Calculations on ZnPdNiIn (F-43m) with SevenNet-l3i5 (machine-learned potential) (remark: without LO-TO splitting) yield a highest optical phonon frequency at Γ of 178 cm^-1.

With TPSS, we obtain for HfAgCu (P4/nmm) a near-Fermi-level density of states (DOS, window half-width ≈ 0.2 eV) of 0.527 states/eV per atom.

Calculations on zinc silicon nitride (R$\bar{3}$m) (+1.6% axial strain in the [0001] direction) with PBEsol (remark: doubtful) yield a lattice thermal conductivity parallel to c (300 K) of 4.058 W/m·K.

With r2SCAN, we obtain for BaIn$_{2}$AgZn (I4mm) a lowest optical phonon frequency at Γ (imaginary shown as negative) of 71.15 cm^-1.

Calculations on hafnium germanate (Cmmm) with r2SCAN yield a mean atomic volume of 10.9 Å3/atom. Experimentally, HfGeO4 (I41/a) has a volume of 10.34 Å³/atom (diffraction).

With MACE-MPA-0 (machine-learned potential), we obtain for ordered InI$_{0.5}$Cl$_{0.5}$ (C2/m) (remark: doubtful: it relaxed to a cell whose proportions differ from the given one's by over 8%) a polycrystalline shear modulus in the Voigt-Reuss-Hill approximation of 3.43 GPa, a Hill-averaged Young's modulus of 8.76 GPa, a maximum zone-centre vibrational frequency of the computational cell of 211.1 cm^-1, a Poisson's ratio (Hill) of 0.276, a polycrystalline P-wave velocity of 1.723 km/s and a polycrystalline shear wave velocity of 0.959 km/s.

Calculations on C$_{2}$H$_{3}$AgClN (P2$_{1}$/m) with r²SCAN+D3(BJ) (remark: without LO-TO splitting) yield a highest optical phonon frequency at Γ of 3118 cm^-1.

Calculations on HfSn$_{3}$O$_{8}$ (Pm) (in the unit cell of HfTi$_{3}$O$_{8}$) with HSE06 yield a theoretical band gap of 3.92 eV.

With HSE06, we obtain for TaTiNb$_{4}$Si$_{4}$ (P4/m) a K$_{0}$ of 208 GPa.

With PBEsol, we obtain for Mn3Co4Pb (I4/mmm) a mean atomic volume of 12.3 Å3/atom.

With r²SCAN+D3(BJ), we obtain for HfTiSi$_{2}$C$_{4}$ (P3m1) (remark: without LO-TO splitting) a highest optical phonon frequency at Γ of 842 cm^-1.

With PBEsol, we obtain for Li$_{2}$MgI$_{4}$ (C2/m) a lowest optical phonon frequency at Γ (imaginary shown as negative) of 34.18 cm^-1, an orientationally averaged electronic relative permittivity ε$_{r}$,∞ of 3.933 and a polarization-averaged long-wavelength refractive index of 1.983.

Calculations on Nowotny–Juza lithium zinc phosphide with DD-RSH-CAM yield a theoretical lowest direct band-gap energy E$_{dir}$ of 2.628 eV.

With PET-OMat-S (machine-learned potential), we obtain for D019 Ni$_{3}$In (under biaxial strain of +4.5% in the (11$\bar{2}$0) plane) an E$_{strain}$ of 37.58 meV/atom and an average in-plane normal stress (+ tensile, − compressive) of 9.878 GPa.

With PBEsol+SOC, we obtain for NaTbO$_{2}$ (I4$_{1}$/amd) (under biaxial strain of +1% in the (001) plane) a maximum local spin moment of 5.738 μB and a largest absolute orbital contribution to an atom's magnetic moment of 1.320 μB.

Calculations on MgY2SiO6 (R-3) with MGGAC (remark: doubtful) yield a hole effective mass (harmonic mean over directions) of 1.988 m₀.